Formula; Symmetry; Method; Remark; Energy of formation [eV/atom]; experiment
PbCd2Te3; Imm2, #44; MACE-MPA-0 (machine-learned potential); -; -0.39; -
Mg3CdZr4Zn4; I4mm, #107; GGA-PBEsol; -; -0.14; -
InGa5B2As8; R3m, #160; MACE-MPA-0 (machine-learned potential); -; -0.07; -
Ti2FeIr2CuGa2; P-4m2, #115; HSE; -; -0.61; -
SrMoO4; Cmcm, #63; r²SCAN; -; -2.75; SrMoO4 (I41/a): formation enthalpy -1548 kJ/mol, or -2.674 eV/atom (powder, 298.15 K, solution calorimetry)
Sc2HfN2; Immm, #71; HSE; -; -1.59; -
MgScAu2; P6_3/mmc, #194; r2SCAN+SOC; -; -0.78; -
Ga5P3AsSb; R3m; r²SCAN; -; -0.40; -
BaIrCuZn; R3m, #160; GGA-PBEsol; -; -0.14; -
AgCu2PSe4; I-42m, #121; HSE; doubtful: it includes the strain energy of another functional's geometry; -0.25; -
La2Pd2SnAs; P-6m2, #187; LAK; doubtful: it includes the strain energy of another functional's geometry; -1.05; -
SnBi2S2Te2; R3m, #160; r2SCAN+rVV10; -; -0.37; -
Zr6MnIn2; P-62m, #189; OFR2; doubtful: it includes the strain energy of another functional's geometry; -0.24; -
MgHg6Te7; R3m, #160; TPSS; doubtful: it includes the strain energy of another functional's geometry; -0.23; -
RbAg2CuS2; I4/mmm, #139; r²SCAN; -; -0.44; -
MgCdB4C4; P2/m, #10; HSE; doubtful: it includes the strain energy of another functional's geometry; 0.04; -
TiNiSi; P-62m, #189; LDA; doubtful: it includes the strain energy of another functional's geometry; -0.87; -
HfTi4Mn; C2/m, #12; GGA-PBEsol; -; -0.09; -
CaMoO4; I4_1/amd, #141; GGA-PBEsol; -; -2.59; CaMoO4 (I41/a): formation enthalpy -1541.4 kJ/mol (single crystal, 298 K)
Li3PS4; P-43m, #215; LDA; -; -1.00; -
RuPtP; F-43m, #216; PET-OMAD-S (machine-learned potential); -; -0.52; -
LuRu3B2; P6/mmm, #191; GGA-PBEsol; -; -0.47; -
Lu2IrNi3; R-3m, #166; PET-OMat-S (machine-learned potential); -; -0.64; -
MgZr2Cu; P4mm, #99; HSE; doubtful: it includes the strain energy of another functional's geometry; -0.09; -
IrLiIn2; Fm-3m; PBEsol+SOC; -; -0.33; -
ReVB2; Amm2; r²SCAN; -; -0.62; -
SrCo3AlGa; P6_3/mmc, #194; r²SCAN; -; -0.07; -
Nb3Pd; Pm-3n; r²SCAN; -; -0.17; -
V6SiAs; Pm-3, #200; LAK; -; -0.49; -
In4BAs4Sb; R3m, #160; PET-MAD-S 1.6 (machine-learned potential); -; -0.16; -
AgBiO2; R-3m, #166; r²SCAN; -; -0.76; -
CaPdAl; P4/nmm; PET-MAD-S 1.6 (machine-learned potential); -; -0.73; -